crystal & space group & system & method & result & experimental value \\
\hline
Sc3InGaN5 & Imm2 & - & HSE06 & calculated direct band gap 2.298 eV & - \\
zinc blende boron phosphide & F$\bar{4}$3m & uniaxial strain ∥ [110]: +2% & PBEsol & calculated direct band gap 3.135 eV & BP (F-43m): smallest direct gap = 4.25 eV (film, photo- and electroreflectance) \\
Ba$_{6}$S$_{5}$Te & C2/m & - & HSE06 & calculated direct band gap 2.979 eV & - \\
BiNbO4 & C2/c & -1% biaxial strain in the (001) plane & LC-ωPBE & calculated direct band gap 8.920 eV; strain energy 1.840 meV atom⁻¹; mean biaxial stress (tension positive) -2.387 GPa & BiNbO4 (P-1): optical gap = 3.36 eV (at an unstated temperature, by diffuse reflectance, on a polycrystal) \\
Ca$_{2}$CN$_{2}$BrI & Cm & - & DD-r²SCANH & calculated direct band gap 6.192 eV & - \\
PdCaF$_{6}$ & Fm$\bar{3}$m & under biaxial strain of +2% in the (111) plane & HSE06 & calculated direct band gap 4.312 eV & - \\
SrSe$_{4}$ & C2/c & - & OFR2 & calculated direct band gap 0.636 eV & - \\
WMoSe4 & Cm & - & optPBE-vdW & calculated direct band gap 1.299 eV & WMoSe4 (alloy, P63/mmc): smallest direct gap = 1.6 eV (80 K, reflectance) \\
MoWPbSrO$_{8}$ & I$\bar{4}$ & - & r2SCAN & calculated direct band gap 3.761 eV & - \\
SrP & P$\bar{6}$2m & - & HSE03+SOC & calculated direct band gap 1.658 eV & - \\
Ga3PAsSb & P3m1 & - & HISS & calculated direct band gap 0.630 eV; harmonic average of the effective mass of holes over crystal directions 0.200 m_e & - \\
Zn$_{2}$Mg$_{2}$S$_{3}$Te & P3m1 & - & HSE06 & calculated direct band gap 1.143 eV & - \\
β-cristobalite aluminum phosphate & F$\bar{4}$3m & - & B1WC & calculated direct band gap 7.194 eV & - \\
C$_{3}$IN & P2$_{1}$/m & - & HSE06+D3 & calculated direct band gap 4.439 eV & - \\
GaIn$_{4}$P$_{3}$As$_{2}$ & R3m & - & HSE06 & calculated direct band gap 0.667 eV & - \\
SnCd$_{2}$GeP$_{4}$ & I$\bar{4}$ & - & OFR2 & calculated direct band gap 0.755 eV & - \\